| Formula | Symmetry | System | Functional | Result | expt. |
|---|---|---|---|---|---|
| zinc-blende ZnS | - | - | r²SCAN+rVV10 | max. principal κ$_{L}$ (300 K, BTE, r2SCAN) 38.64 W m⁻¹ K⁻¹ | - |
| Co2Pd | Pnma | - | DFT (r2SCAN) | magnetic moment 1.4 μB/atom | - |
| PdMn$_{3}$S$_{6}$ | C2/m, no. 12 | - | r²SCAN, from the elastic constants | longitudinal sound velocity v$_{l}$ (polycrystalline average) 4.99 km s⁻¹; v$_{t}$ (polycrystal) 2.48 km s⁻¹; Θ$_{D}$ (elastic) 308 K | - |
| IrRe | P$\bar{6}$m2, no. 187 | - | DFT (r2SCAN) | formation energy from the elements -0.2 eV atom⁻¹ | - |
| Mn6CoOs | Cmmm | (221) surface | DFT (r2SCAN) | work function Φ 4.6 eV | - |
| HfAs | Cmcm | - | rev-vdW-DF2 | V/N 19 Å^3/atom | - |
| Ti3Al | P63/mmc | - | DFT-PBEsol | room-temperature resistivity 54 μΩ·cm | resistivity 210 μΩ cm |
| Ga$_{4}$ZnAs$_{4}$S | R3m, no. 160 | - | hybrid DFT (HSE06) | calculated bandgap energy 1.5 eV | - |
| cubic boron arsenide | F$\bar{4}$3m, no. 216 | - | DFT (r2SCAN) | maximum phonon frequency ω$_{max}$ at the Gamma point (no NAC) 698 cm⁻¹; dS/dΩ of the strongest Raman line within 700–1400 cm⁻¹ 0.0 10⁻⁹ per cm and steradian; total Raman efficiency S$_{tot}$ in the 700–1400 cm⁻¹ window without LO lines 0.0 10⁻⁹ per cm and steradian | highest zone-centre phonon 698 cm⁻¹ (zinc blende, single crystal, 294 K, Raman spectroscopy) |
| TiVC2 | R-3m | - | DFT-PBEsol | shear elastic modulus 218 GPa; tensile modulus 525 GPa | - |
| ZrY$_{2}$O$_{5}$ | C2/m, no. 12 | - | DFT (r2SCAN) | bulk modulus 156 GPa | - |
| Ag3Zn2SbO6 | R-3c | plane: (0 0 1), donors: 10, acceptors: 10, bias: 0.3, permittivity: 2.01 | HSE06 with spin-orbit coupling | calculated smallest vertical gap relative to the band gap E$_{g}$ 0.03 eV; DOS effective mass of electrons in the n region 0.39 m₀ | - |